L12 PdCu3 by revPBE+D3 -> cell volume per atom 11.9 Å³/atom [lab value: volume = 12.56 Å³/atom (diffraction)]
olivine-type lithium nickel phosphate by r2SCAN (remark: in its own antiferromagnetic order) -> net spin moment 0.00 Bohr magnetons per atom
Tl4Ta2S11 in P-1 by r²SCANh -> formation enthalpy -0.70 eV per atom
L21 Co2VGa by RPBE -> lattice constant a 5.810 angstrom [lab value: a = 5.779 Å]
livingstonite (HgSb4S8) by PBEsol -> formation enthalpy -0.27 eV per atom
half-Heusler titanium cobalt antimonide in F-43m by vdW-DF-cx -> calculated bandgap energy 1.09 eV
CuSCN in Pbca by vdW-DF3-opt2 -> cell volume per atom 16.1 Å³/atom [lab value: volume = 16.53 Å³/atom (diffraction)]
xenotime yttrium orthophosphate by LDA -> cell volume per atom 11.5 Å³/atom [lab value: volume = 11.87 Å³/atom (diffraction)]
B1 strontium telluride by HSEsol -> K0 36 GPa [lab value: bulk modulus = 40 GPa]
marcasite-type OsAs2 by rev-vdW-DF2 -> cell volume per atom 17.2 Å³/atom [lab value: volume = 16.82 Å³/atom (diffraction)]
Cs2CuCl4 (cesium tetrachlorocuprate(II)) in Pnma by r2SCAN -> net spin moment 0.14 Bohr magnetons per atom [lab value: Cs2CuCl4 (tetragonal layered, I4/mmm): saturation moment per atom = 0.1557 μB (in the basal plane, 2 K, SQUID magnetization)]
LBO (LiB3O5) in Pna21 by SCAN -> cell volume per atom 8.8 Å³/atom [lab value: volume = 9.06 Å³/atom (298 K, diffraction)]
Sm2Ti2O5S2 in I4/mmm, geometry: r2SCAN by HSE06 (remark: 4f levels left out) -> calculated bandgap energy 1.97 eV [lab value: band gap = 2.13 eV]
cohenite (iron carbide) by HSE06+D3 -> cell volume per atom 9.8 Å³/atom [lab value: volume = 9.68 Å³/atom (200 K, diffraction)]
Cs2SO4 in Pnma by rVV10 -> formation enthalpy -1.98 eV per atom [lab value: formation enthalpy = -1442.6 kJ/mol (II, 298.15 K, solution calorimetry)]
Cs2Hg6S7 in P42nm by LAK -> cell volume per atom 29.6 Å³/atom [lab value: volume = 27.62 Å³/atom (215 K, diffraction)]
B6O (boron suboxide) in R-3m by r2SCAN -> E_coh 6.47 eV per atom
Ag5IO6 (silver orthoperiodate) in R-3c, geometry: r2SCAN by GLLB-SC -> calculated Eg^dir 0.59 eV [lab value: band gap = 1.4 eV (optical)]
corundum-type V2O3 in R-3c by optB88-vdW -> cell volume per atom 9.8 Å³/atom [lab value: volume = 9.86 Å³/atom (diffraction)]
chalcopyrite ZnSnP2 in I-42d by PBEsol -> clamped-ion dielectric permittivity ε(∞) 12.5 [lab value: electronic permittivity = 8.08 (chalcopyrite, 300 K)]
tetragonal scheelite BiVO4 in I41/a by HSEsol -> formation enthalpy -2.01 eV per atom
CsLiSO4 (caesium lithium sulphate) in Pnma by r²SCAN+rVV10 -> E_coh 4.52 eV per atom
orthorhombic potassium thioantimonate by vdW-DF2 -> calculated Eg^dir 1.72 eV
CuSO4 in Pnma by HSEsol -> clamped-ion dielectric permittivity ε(∞) 3.03
PbBi2S4 in Pnma by vdW-DF2 (remark: it relaxed far from the starting structure) -> formation enthalpy -0.51 eV per atom
BiTaO4 in Pnna by HSE06 -> calculated bandgap energy 4.53 eV [lab value: BiTaO4 (phase not stated): band gap = 2.6 eV]
1T-PtS2 in P-3m1 by BEEF-vdW, with its ensemble's spread -> formation enthalpy -0.32 eV per atom [lab value: formation enthalpy = -26 kcal/mol (298 K)]
B2 thallous chloride by rev-vdW-DF2 -> elastic stiffness constant C33 45.8 GPa, elastic stiffness constant C44 10.2 GPa, elastic stiffness constant C66 10.2 GPa [lab value: C44 = 7.84 GPa (cubic, single crystal, 298 K)]
skutterudite CeRu4Sb12 by HSEsol -> lattice constant a 9.195 angstrom [lab value: a = 9.266 Å (filled skutterudite)]
K2AgVS4 in Fddd, based on the r²SCAN-rVV10 crystal structure by CAM-B3LYP -> calculated bandgap energy 5.07 eV
columbite magnesium niobate by PBEsol (remark: of the electrons alone, at long wavelengths) -> refractive index n 2.22, optical anisotropy Δn 0.221
La2O2(SO4) (lanthanum oxysulfate) in C2/c by vdW-DF3-opt2 -> longitudinal sound speed 5.53 km s⁻¹, shear sound velocity 2.78 km s⁻¹, Debye temperature TD 387 K [lab value: Debye temperature = 360 K (powder, calorimetric, common value for Y, La, Eu compounds, ±50 K)]